Simulation summary

vdW-DF-C09 run on Ti3VCN3 (R3m) finished: density of electronic states g(E) within roughly 0.2 eV on either side of the Fermi level = 0.419 states/eV per atom
B3LYP run on thortveitite-type indium digermanate (C2/m) finished: calculated max. energy gap near EF = 3.891 eV, calculated E_LUMO − E_HOMO = 3.891 eV; vs experiment: band gap = 4.43 eV
r²SCAN run on (100) orthorhombic potassium scandium ruthenium oxide KScRu2O6 surface (Imm2), thickness t = 8.4 Å finished: density of electronic states g(E) within roughly 0.2 eV on either side of the Fermi level = 0.205 states/eV per atom, spin polarization near EF = -98.55 %, largest atomic spin magnetic moment = 1.184 μB
r²SCAN run on VNi2Te3 (P21/m), sheet, 1 layer finished: density of electronic states g(E) within roughly 0.2 eV on either side of the Fermi level = 0.546 states/eV per atom
LDA run on wurtzite-stannite Ag2HgSnS4 (remark: doubtful: it includes the strain energy of another functional's geometry) finished: ΔEf = -0.35 eV per atom
SevenNet-0 (machine-learned potential) run on orthorhombic Mg2Pt3Al intermetallic (Cmmm), copper at the magnesium position (site 3 of 3), 1-in-12 replacement finished: substitutional energy = 1.50 eV
HSE06 run on BaMgF4 (Cmc21), (010) surface, 21.9 Å film finished: calculated Eg^dir = 8.599 eV; vs experiment: bulk BaMgF4 (Cmc21): optical gap = 9.5 eV (absorption onset from transmission and excitation spectra)
AM05 run on Rb2PdI2Br4 (I4/mmm), neutral Rb vacancy, 36-atom cell, from the pure elements (remark: doubtful: it includes the strain energy of another functional's geometry) finished: energy of formation = 4.01 eV
HISS run on tetragonal HoPO4 (holmium(III) phosphate) (I41/amd), (110) surface plane, thickness t = 4.9 Å finished: IP = 9.28 eV
r²SCAN run on (010) orthorhombic Mg3S2Se surface (Immm), thickness t = 7.9 Å finished: calculated Eg^dir = 3.127 eV
HSE06 run on (100) tetragonal Mg2SnSiP4 surface (I-4), thickness t = 5.8 Å finished: average nearest-neighbour interatomic distance = 2.356 angstrom, vertical distance between the film's topmost and bottommost nuclei = 5.517 angstrom, minimum atomic pair distance r_min = 2.232 angstrom
r²SCAN run on Zr6AlTe2 (P31m), neutral Al interstitial, 27-atom cell, from the pure elements finished: energy of formation = 2.74 eV